Simulation summary

HgSO4 [Pmn21] | vdW-DF3-opt2 | lattice constant a: 6.624 Å | cell parameter along the b axis: 4.807 Å | c-axis length: 4.869 Å; vs experiment: a = 6.581, b = 4.785, c = 4.821 Å (diffraction, on the paper's own axes)
LiZnP [F-43m] | LDA | lattice constant a: 5.599 Å; vs experiment: a = 5.765 Å
rubidium indium sulfide RbInS₂ [C2/c, No. 15] | rVV10 | lattice constant a: 11.192 Å | cell parameter along the b axis: 11.192 Å | c-axis length: 15.674 Å | unit-cell angle β: 100.29 deg; vs experiment: a = 11.065, b = 11.064, c = 15.58 Å (single crystal, 153 K, single-crystal X-ray diffraction, on the paper's own axes)
B1 sodium hydride | revTPSS | lattice constant a: 4.801 Å; vs experiment: a = 4.89 Å (rock salt)
Na2ZnGe2S6 [Cc] | PBE (remark: it relaxed far from the starting structure) | lattice constant a: 7.461 Å | cell parameter along the b axis: 12.584 Å | c-axis length: 11.817 Å | unit-cell angle β: 103.22 deg
thallium cadmium tin selenide Tl₂CdSnSe₄ [I4̄2m, No. 121] | RPBE | lattice constant a: 8.543 Å | c-axis length: 7.137 Å; vs experiment: a = 8.048, c = 6.857 Å (X-ray diffraction)
Ba₄B₁₁O₂₀F [Cmc2₁, No. 36] | PBEsol | lattice constant a: 18.862 Å | cell parameter along the b axis: 10.680 Å | c-axis length: 8.622 Å; vs experiment: a = 18.811, b = 10.715, c = 8.603 Å (296 K, diffraction, on the paper's own axes)
B1 rubidium chloride | BEEF-vdW | lattice constant a: 6.764 Å; vs experiment: a = 6.59 Å (293 K, X-ray back-reflection)
praseodymium scandium oxide [Pnma, No. 62] | SCAN | lattice constant a: 5.790 Å | cell parameter along the b axis: 8.039 Å | c-axis length: 5.603 Å; vs experiment: a = 5.78, b = 8.025, c = 5.608 Å (diffraction, on the paper's own axes)
Bi₁₂GeO₂₀ [I23, No. 197] | B3LYP | lattice constant a: 10.396 Å; vs experiment: a = 10.146 Å (body-centred cubic)
strontium tin selenide Sr₂SnSe₅ [P2₁2₁2, No. 18] | PBE+D3 | lattice constant a: 12.092 Å | cell parameter along the b axis: 16.426 Å | c-axis length: 8.521 Å; vs experiment: a = 12.057, b = 16.583, c = 8.639 Å (293 K, diffraction, on the paper's own axes)
Sc-Al compound Sc₂Al [P6₃/mmc, No. 194] | BLYP | lattice constant a: 4.929 Å | c-axis length: 6.227 Å; vs experiment: a = 4.888, c = 6.166 Å (Ni2In type, powder, X-ray diffraction)
chalcopyrite silver gallium ditelluride | revPBE | lattice constant a: 6.483 Å | c-axis length: 12.424 Å; vs experiment: a = 6.301, c = 11.96 Å (chalcopyrite, 298 K)
Na₂Mg(CO₃)₂ [R3̄, No. 148] | PBEsol | lattice constant a: 4.946 Å | c-axis length: 16.300 Å; vs experiment: a = 4.96, c = 16.53 Å
TiBe12 [I4/mmm] | revPBE | lattice constant a: 7.371 Å | c-axis length: 4.186 Å; vs experiment: a = 7.376, c = 4.2 Å (powder, 303 K, X-ray diffraction)
beta-iron monoboride | RPBE | lattice constant a: 5.461 Å | cell parameter along the b axis: 2.958 Å | c-axis length: 4.019 Å; vs experiment: a = 5.493 Å (polycrystal, XRD, on the paper's own axes)
Ca2Ta2O7 [C2] | LDA | lattice constant a: 12.567 Å | cell parameter along the b axis: 7.290 Å | c-axis length: 41.922 Å | unit-cell angle β: 95.59 deg
orthorhombic palladium diselenide | OFR2 | lattice constant a: 5.754 Å | cell parameter along the b axis: 5.882 Å | c-axis length: 7.725 Å; vs experiment: a = 5.77, b = 5.91, c = 7.73 Å (orthorhombic puckered pentagonal layered, single crystal, 300 K, Pbca setting, single-crystal X-ray diffraction, on the paper's own axes)
inverse spinel cupric ferrite [Imma, No. 74] | revPBE | lattice constant a: 5.805 Å | cell parameter along the b axis: 5.817 Å | c-axis length: 9.095 Å
Tl4CdI6 [P4/mnc] | HSEsol | lattice constant a: 9.095 Å | c-axis length: 9.654 Å; vs experiment: a = 9.229, c = 9.605 Å (293 K, diffraction)
GdC2 [I4/mmm] | vdW-DF3-opt2 | lattice constant a: 3.701 Å | c-axis length: 6.249 Å; vs experiment: a = 3.718, c = 6.275 Å (α, tetragonal CaC2 type)
Ba₂ZnSi₂O₇ [C2/c, No. 15] | PBEsol | lattice constant a: 8.411 Å | cell parameter along the b axis: 10.668 Å | c-axis length: 8.423 Å | unit-cell angle β: 111.26 deg
argutite (germanium(IV) oxide) | revPBE | lattice constant a: 4.523 Å | c-axis length: 2.912 Å; vs experiment: a = 4.396 Å (298 K, X-ray powder diffraction)
AlB2-type titanium diboride | PBE0 | lattice constant a: 3.012 Å | c-axis length: 3.200 Å; vs experiment: a = 3.028, c = 3.228 Å